Calculated properties

crystal & symmetry & case & experiment & theory & remark & result \\
\hline
diamond (carbon) & - & - & volume 5.67 Å³/atom (293 K, diffraction) & LDA & - & mean atomic volume 6 Å³ per atom \\
intermetallic NiPd & No. 123 & P4/mmm chemical order, 22% hetero-pairs & - & MACE-MPA-0 (machine-learned potential) & - & enthalpy of formation 0.0 eV/atom \\
ordered Ba$_{0.5}$Sr$_{0.5}$ZrO$_3$ & No. 44 & (010)-plane biaxial strain: -2% & - & PBEsol & - & calculated E$_{gap}$ 3.6 eV \\
ZrTi2Ni2Si3 & Pm & - & - & LDA & doubtful: it includes the strain energy of another functional's geometry & enthalpy of formation -0.5 eV/atom \\
intermetallic Ni$_3$Cu$_4$ & No. 139 & - & - & PBEsol & - & mean atomic volume 11 Å³ per atom \\
lutetium iron cobalt carbide Lu$_2$FeCoC$_2$ & No. 47 & - & - & PBEsol & - & net magnetization 0.2 μB/atom \\
CsBaClI$_2$ & No. 47 & - & - & HSE06 & - & calculated E$_{gap}$ 4.5 eV \\
cobalt nickel silicide Co$_2$NiSi$_6$ & No. 139 & (110)-plane biaxial strain: +0.8% & - & vdW-DF2 & - & density of electronic states g(E) within roughly 0.2 eV on either side of the Fermi level 0.308 states/eV per atom; total energy per atom referenced to zero strain 0.898 meV atom⁻¹; ⟨σ$_∥$⟩ (tension positive) 1.218 GPa \\
ordered Mg$_{0.5}$Cd$_{0.25}$Zn$_{0.25}$S & No. 8 & - & - & LDA & - & mean atomic volume 22 Å³ per atom \\
intermetallic Li$_3$Zn & No. 225 & cell parameters taken from Li$_3$Au & - & PBEsol & - & elastic tensor component C$_{44}$ 24.01 GPa; Hill-averaged Poisson ratio 0.348 \\
Mg$_6$WSO$_{12}$ & No. 148 & - & - & PBEsol & - & bulk elastic modulus 150 GPa \\
LaScO$_3$ (lanthanum scandium oxide) & No. 156 & - & - & PBEsol & - & enthalpy of formation -3.4 eV/atom \\